Calculated properties

crystal & space group & case & functional & calculated band gap [eV] & experimental value \\
\hline
MgGeN$_{2}$ (magnesium germanium nitride) & P3m1 & - & HSE & 1.36 & MgGeN2 (Pna21): band gap = 4.28 eV (film, optical transmittance) \\
Ge$_{2}$SSe & Pmc2$_{1}$ & 2D form, layer number N = 1 & rev-vdW-DF2 & 1.33 & bulk Ge2SSe (alloy, Pnma): band gap = 1.38 eV (polarised absorption and photoreflectance) \\
ZrSnN$_{2}$Cl$_{2}$ & C2/m & 2D form, layer number N = 1 & PBE+D3(BJ) & 1.41 & - \\
FeMnSSe & R3m & (11$\bar{2}$0) surface, film thickness 5.2 Å & GGA-PBEsol & 0.00 & - \\
3R-molybdenum diselenide & - & 2D form, 3-layer & LDA & 0.87 & MoSe2 (R3m): optical gap = 1.54 eV (nanostructure, 1 layer, photoluminescence) \\
Sn$_{2}$Ge$_{2}$Te$_{3}$S$_{3}$ & P2$_{1}$ & - & PBE0 & 1.52 & - \\
Pb2SO & Pmc21 & - & HSE & 1.33 & - \\
O3-sodium cobalt oxide & R$\bar{3}$m & - & GGA-PBEsol & 0.82 & - \\
MgZn3O4 & Amm2 & - & GGA-PBEsol & 1.11 & Mg0.25Zn0.75O (alloy, wurtzite, P63mc): band gap = 3.8 eV (film, 300 K, optical absorption) \\
GeSe$_{2}$ (germanium diselenide) & Fdd2 & (010) surface, film thickness 22.1 Å & HSE & 1.98 & bulk GeSe2 (amorphous, glass): optical gap = 2.24 eV (approximate) \\
LuNbO$_{4}$ (lutetium niobate) & P2/c & - & GGA-PBE & 3.46 & - \\
C16 Al$_{2}$Cu & - & (101) surface, film thickness 9.4 Å & r²SCAN+D3(BJ) & 0.00 & bulk Al2Cu (Al2Cu type, I4/mcm): band gap = 0 eV (a metal, no gap) \\